Q: What does MS2 give for the (010) surface of InGaAlP3 in Cm (8.0 Å film)?
A: The calculated band gap is 1.7 eV.

Q: What does revTPSS give for a two-dimensional crystal of CdS₂Sn in R3m, #160 (number of layers: 3)?
A: The calculated band gap is 0.5 eV.

Q: What does DFT (PBE) give for Hf2ZrGa in Pmm2?
A: The calculated band gap is 0.0 eV.

Task: estimate the PBE+D3 result for AsGaIn₅Sb₅ in Cm, #8.
Answer: calculated band gap 0.0 eV

Q: What does HSE06 hybrid DFT give for the IIn(001) surface in Cmcm, #63 (14.1 Å slab)?
A: The calculated band gap is 2.0 eV.

Q: What does DFT (PBE) give for a (010) film of BaSnS2 (about 12 Å thick)?
A: The calculated band gap is 1.8 eV.

Q: What does r2SCAN meta-GGA give for the orthorhombic Cu₂GeSe₃(100) surface in Imm2, #44 (6.0 Å slab)?
A: The calculated band gap is 0.0 eV.
As measured, bulk Cu2GeSe3 (Imm2) has a band gap of 0.78 eV (direct).

Task: estimate the PW91 result for the GeIrRhZn(110) surface in F4̄3m, #216 (6.5 Å slab).
Answer: calculated band gap 0.0 eV

Task: estimate the r2SCAN meta-GGA result for a sheet of BiTeCl in P63mc (1 layer).
Answer: calculated band gap 2.2 eV
Experimentally, bulk BiTeCl (polar hexagonal layered, P63mc) has a band gap of 0.7 eV (optical spectroscopy).

Task: estimate the SCAN result for hcp Y in P63/mmc.
Answer: calculated band gap 0.0 eV
As measured, it has a band gap of 0 eV (α, a metal, no gap).

Task: estimate the DFT (PBE) result for Ni6CdHg2Pb3 in P-6m2.
Answer: calculated band gap 0.0 eV

Task: estimate the HSEsol result for a two-dimensional crystal of MoO₄W in Cm, #8 (number of layers: 3).
Answer: calculated band gap 1.5 eV

Q: What does r2SCAN meta-GGA give for AlCoCu in I4mm, #107?
A: The calculated band gap is 0.0 eV.

Q: What does HSEsol give for the ZB InP(110) surface (8.3 Å slab)?
A: The calculated band gap is 1.9 eV.
As measured, InP (F-43m) has a band gap of 1.3 eV (p-type).

Task: estimate the LAK result for Al₄AsSb₃ in P4̄3m, #215.
Answer: calculated band gap 1.2 eV

Q: What does HSE06 hybrid DFT give for the BiNaS₂(112̄0) surface in R3̄m, #166 (4.0 Å slab)?
A: The calculated band gap is 3.1 eV.
Experiment gives BiNaS2 (alloy, Fm-3m) a band gap of 1.4 eV (nanostructure, optical absorption).